First-principles data

PbFCl-type LaSF, biaxial ε∥ = +3%, (001) plane by PBEsol → cell length a 4.121 Å, c 6.682 Å, crystal density 5.559 g/cc, average nearest-neighbor distance ⟨dNN⟩ 2.661 Å, shortest center-to-vertex distance in the F coordination polyhedron 2.568 Å, maximum distance from F to its first-shell neighbors 3.090 Å; vs lab value: unstrained LaSF (PbFCl type, P4/nmm): a = 4.024 Å (X-ray powder diffraction); unstrained LaSF (tetragonal PbFCl type, P4/nmm): density = 5.581 g/cm³ (X-ray density)
AlCo₂W (P4/mmm) by PBEsol → crystal density 11.44 g/cc, average nearest-neighbor distance ⟨dNN⟩ 2.475 Å, cell length a 2.700 Å, c 6.548 Å, W-site bond length averaged over the 12 nearest neighbours 2.633 Å
NbTaC (P3m1) by MACE-MPA-0 (machine-learned potential) (remark: without LO-TO splitting) → ω_max(Γ) 560 cm⁻¹
InB3N4 (P-43m), -0.75% biaxial strain in the (001) plane by PBE (remark: doubtful) → directionally averaged hole effective mass (harmonic mean) 0.997 m0
A15 Mo₃Si by PET-OMAD-S (machine-learned potential) (remark: without LO-TO splitting) → ω_max(Γ) 340 cm⁻¹
zincblende ZnS, biaxial ε∥ = +1%, (001) plane by PBEsol → lowest optical phonon frequency at Γ (imaginary shown as negative) 274.8 cm⁻¹, isotropic average of the lattice thermal conductivity tensor at 300 K 41.36 W m-1 K-1, κL perpendicular to c at 300 K 41.84 W m-1 K-1, c-axis κ_lat at 300 K 40.38 W m-1 K-1, mean κ_lat of the monoisotopic crystal at T = 300 K 47.31 W m-1 K-1; vs lab value: unstrained ZnS (F-43m): thermal conductivity = 27 W/(m K) (300 K), thermal conductivity = 18.6 W/(m K) (polycrystal, 99.99% dense, 300 K, steady-state longitudinal heat flow), thermal conductivity = 27 W/(m K) (m-ZnS grade)
Ru2Al3 (I4/mmm) by PBEsol (remark: doubtful) → D(E) averaged from about 0.2 eV below to about 0.2 eV above EF 0.275 states/eV per atom
wurtzite AlN (P6₃mc), +4.5% biaxial strain in (0001), no Poisson relaxation by HSE06@PBE → computed Eg (direct) 4.483 eV; vs lab value: unstrained AlN (P63mc): band gap = 6.02 eV (298 K, direct)